Computed values

With r2SCAN, we obtain for intermetallic Co2MnAl [P4/mmm] an average interband dielectric loss factor ε″ over the 800–2500 nm band of 27.

With r2SCAN+rVV10, we obtain for C20H20F6O4PS12 [P-1] an average atomic basin volume of carbon from Bader analysis of 8.7 Å^3, an average atomic basin volume of hydrogen from Bader analysis of 5.8 Å^3, an average atomic basin volume of phosphorus from Bader analysis of 2.2 Å^3, an average atomic basin volume of oxygen from Bader analysis of 13.2 Å^3, an average atomic basin volume of sulfur from Bader analysis of 23.0 Å^3 and an average atomic basin volume of fluorine from Bader analysis of 15.1 Å^3.

Calculations on intermetallic Mg7Zn2Ga2 [C2/m] with r2SCAN yield an electron occupation of the 3d subshell per zinc atom of 10, a DOS-weighted average of E − E_F over occupied Zn 3d states of -7.71 eV, an electron occupation of the 4s subshell per gallium atom of 1.7, a DOS-weighted average of E − E_F over occupied Ga 4s states of -6.24 eV, an electron occupation of the 4p subshell per gallium atom of 3.4 and a DOS-weighted average of E − E_F over occupied Ga 4p states of -2.90 eV.

Calculations on CeCmZr2O7 [Imma] with r2SCAN+U yield a formation energy from the elements of -3.8 eV atom⁻¹.

Calculations on Cs2TlCa2Cl7 (cesium thallium calcium chloride) [I4/mmm] with r2SCAN shifted to the HSE06 gap with spin–orbit coupling yield an optical absorption edge at 1 μm⁻¹ (direct transitions only) of 5.27 eV, a calculated excess of the optical onset over the energy gap of 0.03 eV, an optical absorption edge at 10 μm⁻¹ (direct transitions only) of 5.57 eV, a direct optical absorption coefficient α at λ = 589 nm of 0.00 per μm and a photovoltaic efficiency limit of a 0.5 μm film from direct optical transitions of 0.0 %.

With r2SCAN+rVV10, we obtain for LaAtBr2 [P21/m] a normalized first moment of the occupied Br 4p projected density of states about the VBM of -2.63 eV.

Calculations on La2NiO4 (lanthanum nickel oxide) [Cmce] with HSE06 yield a calculated E_gap of 3.4 eV. Measurements on it find an optical gap of 4.0 eV (for charge-transfer excitations, at an unstated temperature).

Calculations on intermetallic Mg2NiCu [P4/mmm] with r2SCAN yield a volume per atom of 14 Å3/atom.